Calculated properties

SnPb<sub>3</sub>Ge<sub>4</sub> (P3m1) was studied in PET-MAD-S 1.6 (machine-learned potential), where its cell volume per atom equals 31.4 A^3/atom.
Within EAM (force field), TiTaW<sub>2</sub>Mo<sub>4</sub> (P4/mmm) (remark: without LO-TO splitting) is found to have an ω<sub>max</sub>(Γ) of 287 cm^-1.
B<sub>4</sub>N<sub>3</sub>Sb (P-6m2) was studied in rev-vdW-DF2, where its ρ equals 3.377 g/cm^3, its ⟨d<sub>NN</sub>⟩ equals 1.735 Å, its unit-cell edge length a equals 3.004 Å and its mean bond length between the Sb site and its 3 nearest neighbours equals 1.735 Å.
TiWTe<sub>8</sub> (P422) was studied in PET-MAD-S 1.6 (machine-learned potential), where its isotropic shear modulus μ (Hill approximation) equals 16.60 GPa, its polycrystalline Young's modulus (Hill) equals 41.54 GPa, its second-order elastic constant C<sub>11</sub> equals 68.58 GPa, its second-order elastic constant C<sub>12</sub> equals 11.21 GPa, its second-order elastic constant C<sub>13</sub> equals 2.02 GPa and its second-order elastic constant C<sub>33</sub> equals 82.88 GPa.
HfZr<sub>3</sub>C<sub>4</sub> (Pm-3m) was studied in PET-OMat-S (machine-learned potential), where its cell volume per atom equals 12.9 A^3/atom.
Within GFN1-xTB (tight binding), Al<sub>3</sub>P<sub>2</sub>As (P3m1) (-2.4% biaxial strain in the (0001) plane) is found to have an E<sub>strain</sub> of 12.18 meV/atom and a mean biaxial stress (tension positive) of -3.952 GPa.
Sc<sub>4</sub>AlN<sub>5</sub> (Immm) (+1.5% biaxial strain in the (001) plane) was studied in DFT-PBEsol (remark: doubtful: the gap is so narrow that the bands may be crossed or inverted), where its calculated minimum vertical band gap equals 0.767 eV.
Measurements on LiScS2 (R-3m) find a = 3.687 Å (powder diffraction). LiScS<sub>2</sub> (R-3m) was studied in DFT-PBEsol, where its unit-cell edge length a equals 3.646 Å, its unit-cell parameter c equals 17.98 Å, its ρ equals 2.791 g/cm^3, its ⟨d<sub>NN</sub>⟩ equals 2.571 Å, its shortest Li–X distance (X in the first shell) equals 2.611 Å and its longest Li–X distance (X = first-shell neighbor) equals 2.611 Å.
Fe<sub>3</sub>SeO<sub>6</sub> (R3) was studied in PET-OMat-S (machine-learned potential) (remark: without LO-TO splitting), where its ω<sub>max</sub>(Γ) equals 642 cm^-1.
VCrB7C (Pm) (+0.75% biaxial strain in the (001) plane) was studied in AM05, where its cell volume per atom equals 7.3 A^3/atom.
In the lab, unstrained ZnS (F-43m) shows a highest zone-centre phonon of 276.9 cm⁻¹ (inelastic neutron scattering at room temperature). 4H-zinc sulfide (P6<sub>3</sub>mc) (+1.6% biaxial strain in the (0001) plane, other dimensions held) was studied in Stillinger-Weber (force field) (remark: without LO-TO splitting), where its ω<sub>max</sub>(Γ) equals 460 cm^-1.
W<sub>3</sub>Re (Immm) (+1.5% uniaxial strain along [001]) was studied in DFT-PBEsol, where its cell volume per atom equals 15.5 A^3/atom.
Within GFN1-xTB (tight binding), anti-rutile dititanium nitride (-1.5% uniaxial strain along [100]) is found to have an E<sub>strain</sub> of -80.98 meV/atom and a uniaxial stress (+ tensile, − compressive) of 7.727 GPa.
TaW (Cmmm) was studied in DFT-r2SCAN, where its compression modulus equals 255 GPa.
Within DFT (LDA), rubidium cadmium bromide (P6<sub>3</sub>mc) is found to have a calculated minimum vertical band gap of 2.493 eV.
Within LAK, Pb<sub>2</sub>SrZr<sub>3</sub>O<sub>9</sub> (P4/mmm) is found to have a calculated minimum vertical band gap of 3.272 eV.
As measured, BAs (zinc blende, F-43m) has a smallest direct gap of 4.12 eV (300 K, spectroscopic ellipsometry). Within PW91, w-boron arsenide is found to have a calculated minimum vertical band gap of 2.072 eV.
Measurements on Te (P3121) find a bulk modulus of 23 GPa (measurement temperature between 1 and 300 K). Within DFT-r2SCAN, tellurium (Pm-3m) is found to have a compression modulus of 54 GPa.
Within DFT-PBE, CdHgSe2 (P3m1) (-1.2% uniaxial strain along [1-100]) is found to have a lowest optical-branch frequency at the BZ center (negative for an imaginary mode) of 26.87 cm^-1.
Ti5VO10 (Amm2) (+3% biaxial strain in the (001) plane, other dimensions held) was studied in DFT-PBEsol, where its mean density of states in a window of roughly ±0.4 eV centred on E<sub>F</sub> equals 0.652 states/eV per atom, its spin polarisation in the vicinity of the Fermi level equals 65.55 %, its maximum site-projected spin moment equals 1.645 μ_B and its mean biaxial stress (tension positive) equals 10.84 GPa.
Within SevenNet-l3i5 (machine-learned potential), FeCo<sub>3</sub> (Pmm2) (-3% biaxial strain in the (010) plane) is found to have an E<sub>strain</sub> of 14.37 meV/atom and a mean biaxial stress (tension positive) of -7.223 GPa.
Hf<sub>3</sub>NbO<sub>8</sub> (P-4m2) was studied in DFT-PBEsol, where its cell volume per atom equals 10.7 A^3/atom.
In the lab, Ag2HgI4 (I-4) shows a band gap of 2.45 eV (nanostructure, diffuse reflectance). Within PBE+D3(BJ), tetragonal silver tetraiodomercurate (+1.2% biaxial strain in the (001) plane) is found to have a calculated minimum vertical band gap of 1.243 eV.
Cs2Zn3N2Se (P6/mmm) was studied in DFT (LDA), where its electron band mass equals 0.25 m0.
Within DFT-PBE, CdZn4S4Te (R3m) (+2% biaxial strain in the (0001) plane) is found to have a cell volume per atom of 23.8 A^3/atom.
Si<sub>2</sub>CGe (R3m) was studied in PET-OMat-S (machine-learned potential), where its formation enthalpy equals 0.31 eV/atom.
Within PET-OMAD-S (machine-learned potential), HgIn2Se4 (I-4) is found to have a formation enthalpy of -0.44 eV/atom.
When SrHfO3 (cubic perovskite, Pm-3m) is measured, the band gap is 6.1 eV. Within DFT-PBEsol, tetragonal strontium hafnate is found to have a calculated bandgap energy of 4.07 eV.
ZnSnO<sub>2</sub> (I4mm) was studied in PBEsol+D3(BJ), where its cell volume per atom equals 15.5 A^3/atom.
W<sub>2</sub>V<sub>2</sub>Se<sub>3</sub>Te<sub>5</sub> (P3m1) was studied in rev-vdW-DF2, where its formation enthalpy equals -0.33 eV/atom.
Mg<sub>2</sub>ZnO<sub>3</sub> (P-6m2) (-1.2% uniaxial strain along [1-100]) was studied in DFT-PBEsol, where its calculated bandgap energy equals 1.90 eV.
Within DFT-HSE06, bismuth vanadate (P4/nbm) (-2% biaxial strain in the (001) plane) is found to have a calculated minimum vertical band gap of 2.268 eV.